Calculated properties

- Sr2TbRuO6 (P21/c): r²SCAN and HSE06 low-frequency dielectric constant 22.0
- VZr2Ba3O9 (C2/m, no. 12): r²SCAN+U and HSE06 low-frequency dielectric constant 61.7
- NiMgLa2O6 (R-3, no. 148): r²SCAN+U low-frequency dielectric constant 23.2
- Ca2MgAs2 (Cmc21): r²SCAN and r²SCAN+rVV10 low-frequency dielectric constant 14.8
- BaCr(AsO4)2 (C2/m): r²SCAN+U and HSE06 low-frequency dielectric constant 13.4
- Mg2RuH4 (Cmcm): r2SCAN meta-GGA low-frequency dielectric constant 13.0
- SrTeO4 (Pbcn, no. 60): r2SCAN meta-GGA low-frequency dielectric constant 9.3
- CuYBaSe3 (Cmcm, no. 63): r²SCAN and r²SCAN+rVV10 low-frequency dielectric constant 14.2
- MnMg4Se5 (I-4, no. 82): r²SCAN+rVV10 and HSE06 low-frequency dielectric constant 6.8
- ZnLi2GeO4 (Pmn2_1, no. 31): r2SCAN meta-GGA low-frequency dielectric constant 6.6
- CrIn3Mg2S8 (R-3m, no. 166): r²SCAN and HSE06 low-frequency dielectric constant 10.8
- K2Co(H2P2O7)2·2H2O (P-1, no. 2): r²SCAN+U and HSE06 low-frequency dielectric constant 5.5
- K3HoP2O8 (P2_1/m, no. 11): r2SCAN meta-GGA low-frequency dielectric constant 8.9
- V4MgO10 (Amm2, no. 38): r²SCAN+U and HSE06 low-frequency dielectric constant 10.7
- VNbO4 (C2/m, no. 12): r²SCAN+U and HSE06 low-frequency dielectric constant 16.0
- SnSrO3 (Imma, no. 74): r2SCAN meta-GGA low-frequency dielectric constant 17.0 [measured: SnSrO3 (Pnma): static permittivity = 12 (ceramic)]
- Na3RhN6O12 (R-3m, no. 166): r2SCAN meta-GGA low-frequency dielectric constant 5.5
- CoLiPO4 (C2/c, no. 15): r²SCAN+U and HSE06 low-frequency dielectric constant 9.3
- Mn2SrF6 (P-31m, no. 162): r²SCAN+U and HSE06 low-frequency dielectric constant 7.4
- NdTlSe2 (R-3m, no. 166): r²SCAN and r²SCAN+rVV10 low-frequency dielectric constant 21.0
- Mg2SeS (P3m1, no. 156): r2SCAN meta-GGA low-frequency dielectric constant 6.6
- V2CaO6 (C2/c, no. 15): r2SCAN meta-GGA low-frequency dielectric constant 7.4 [measured: V2CaO6 (C2/m): static permittivity = 10.2 (powder, microwave dielectric measurement)]
- NbO2 (P2_1/c, no. 14): r2SCAN meta-GGA low-frequency dielectric constant 28.4 [measured: NbO2 (low-temperature tetragonal, I41/a): static permittivity = 17.5 (along c, 298 K, IR reflectance oscillator fit)]
- Ruddlesden-Popper SnSr2O4 (I4/mmm, no. 139): r2SCAN meta-GGA low-frequency dielectric constant 22.6